InLiLaCa [P-43m] by HSE06 hybrid DFT (remark: doubtful: it includes the strain energy of another functional's geometry) -> formation energy -0.35 eV/atom
Fe4MnV [F-43m] by WC (remark: doubtful) -> density of states within about 0.2 eV of the Fermi level 0.906 states/eV per atom, spin polarisation near the Fermi level -18.75 %, largest spin moment on one atom 3.534 μB
Pt3Mo [Pm-3m] by GGA-PBEsol -> net magnetic moment 0.43 μB/atom
FeCuMg2O3Se [P4/nmm] by PET-OMat-S (machine-learned potential) -> volume 13.6 Å³/atom
Al7Cu2Ni3Co2 [Amm2], ε_biax = -2% in the (010) plane by r2SCAN meta-GGA -> longest distance from Al to its first shell of neighbours 2.938 Å, strain normal to the (010) plane 1.111 %
Ge2SnTe4 [C2/m] by r2SCAN meta-GGA -> density of states within about 0.2 eV of the Fermi level 0.381 states/eV per atom
Sc4In3N7 [I4/mmm], -0.5% biaxial strain in the (001) plane by r2SCAN meta-GGA -> computed band gap 0.84 eV
Bi2Se2Te [R3m], ε_biax = +3% in the (0001) plane by HSE06+D3 -> computed band gap 0.58 eV; vs measured: unstrained Bi2Se2Te (alloy, R-3m): band gap = 0.25 eV (ARPES at 10-80 K)
Pb3ZrTi2O9 [P4/mmm], at 3 GPa by rSCAN -> hole mass (harmonic mean over directions) 0.455 m_e
C2H4As4 [Cc] by HSE06+D3(BJ) (remark: doubtful: it includes the strain energy of another functional's geometry) -> formation energy 0.14 eV/atom
Mo3ZrHf2N6 [P-62m] by GGA-PBEsol -> computed band gap 0.00 eV
AlGaInSb3 [Cm] by r2SCAN meta-GGA (remark: without LO-TO splitting) -> highest zone-center phonon frequency 309 cm-1
GaRu3Ge2 [P63/mmc] by DFT-LDA (remark: doubtful: it includes the strain energy of another functional's geometry) -> energy relative to the P6/mmm order with 60% unlike pairs 85.88 meV/atom
GaNiMo6 [Pm-3] by SevenNet-0 (machine-learned potential) (remark: without LO-TO splitting) -> highest zone-center phonon frequency 291 cm-1
Al2InN2Sb [Cm] by GGA-PBEsol -> volume 18.0 Å³/atom
Ni5Pt2Fe2Mn [P4/mmm] by PBEsol+DMFT -> largest lasting moment of a d shell in the paramagnet 3.533 μB, largest instantaneous moment of a d shell 3.690 μB
GaPt2Mg4Ge [P-6m2] by GGA-PBEsol -> computed band gap 0.00 eV
Zr4CoN5 [I4/m], FM by GGA-PBEsol -> volume 11.4 Å³/atom
CdHg3Se3Te [Amm2] by DFT-LDA -> volume 29.9 Å³/atom
AlAu5 [P4/mmm] by GGA-PBEsol -> density 16.83 g/cm³, mean distance to the nearest neighbour 2.777 Å, lattice constant a 3.354 Å, lattice constant c 8.877 Å, mean distance from the Au site to its 12 nearest neighbours 2.926 Å
Ni3PdFeCo3 [P4mm] by MACE-MPA-0 (machine-learned potential) (remark: without LO-TO splitting) -> highest zone-center phonon frequency 243 cm-1
Mo2As3 [C2/m], +1% [001] uniaxial strain by GGA-PBEsol -> computed band gap 0.00 eV
AlPt2Ti [P4/mmm] by WC -> density of states within about 0.2 eV of the Fermi level 0.714 states/eV per atom, mean Fermi velocity 3.539 10⁵ m/s
BiTlNaCs [R3m] by r²SCAN+D4 -> hole mass (harmonic mean over directions) 0.474 m_e
Ag3Sr [Pnma] by GGA-PBEsol -> computed band gap 0.00 eV
Co7Ti [P-6m2], ε_biax = -1.5% in the (0001) plane by r2SCAN meta-GGA (remark: doubtful) -> volume 10.9 Å³/atom
KRb3Li4Te4 [Amm2] by HSE06 hybrid DFT -> computed band gap 3.11 eV
Zn2Pd [C2/m] by GGA-PBEsol -> density of states within about 0.2 eV of the Fermi level 0.336 states/eV per atom
Cd2SrF6 [C2/m] by GGA-PBEsol -> mean electron effective mass 0.57 m_e
Ir7Hf [Fm-3m] by DFT-LDA -> density of states within about 0.2 eV of the Fermi level 0.710 states/eV per atom
MnCo4Fe [P6/mmm] by GGA-PBEsol -> lowest optical phonon at the zone centre (negative if imaginary) -99.03 cm⁻¹
C5H4N2O3S2 [P-1] by r²SCAN+D3(BJ) -> volume 10.8 Å³/atom; vs measured: volume = 11.38 Å³/atom (293 K, diffraction)